orthorhombic NaCaAs (No. 62); r²SCAN+rVV10; atomic volume: 26.0 Å3/atom
orthorhombic FeCo<sub>2</sub>B (No. 62); r2SCAN meta-GGA; atomic volume: 9.5 Å3/atom
hexagonal GdOs<sub>3</sub>B<sub>2</sub> (No. 191); r2SCAN meta-GGA; atomic volume: 13.4 Å3/atom
tetragonal Ac<sub>2</sub>O<sub>2</sub>S (No. 139); r2SCAN meta-GGA; atomic volume: 21.8 Å3/atom
triclinic SrRhF<sub>7</sub> (No. 2); r2SCAN meta-GGA; atomic volume: 15.2 Å3/atom
tetragonal DyAgSb<sub>2</sub> (No. 129); DFT (PBE); atomic volume: 24.6 Å3/atom [experiment: volume 23.78 Å³/atom (diffraction)]
Ba2CdP2 (Cmc21); r²SCAN+rVV10; atomic volume: 30.2 Å3/atom
rhombohedral NaMnCl<sub>3</sub> (No. 161); r²SCAN+U+rVV10; atomic volume: 22.6 Å3/atom [experiment: NaMnCl3 (R-3): volume 23.36 Å³/atom (diffraction)]
orthorhombic NaCrO<sub>2</sub>(SO<sub>4</sub>) (No. 40); r²SCAN+U; atomic volume: 13.7 Å3/atom
tetragonal CsAuCl<sub>3</sub> perovskite (No. 139); HSEsol; atomic volume: 30.0 Å3/atom [experiment: volume 30.49 Å³/atom (diffraction)]
rhombohedral Ra<sub>2</sub>LaTaO<sub>6</sub> (No. 146); r²SCANh; atomic volume: 17.6 Å3/atom
triclinic TlLa<sub>2</sub>Cl<sub>7</sub> (No. 1); HSE06 hybrid DFT; atomic volume: 34.8 Å3/atom
ZnO; HSE06 hybrid DFT; atomic volume: 11.9 Å3/atom [experiment: volume 11.80 Å³/atom (diffraction)]
monoclinic IrAlSi (No. 12); r2SCAN meta-GGA; atomic volume: 14.6 Å3/atom
Ca2Fe2O5 (Ima2); r²SCAN+rVV10; atomic volume: 12.2 Å3/atom [experiment: Ca2Fe2O5 (Pnma): volume 12.40 Å³/atom (diffraction)]
tetragonal Al(OH)F<sub>2</sub> (No. 141); DFT (PBE); atomic volume: 12.2 Å3/atom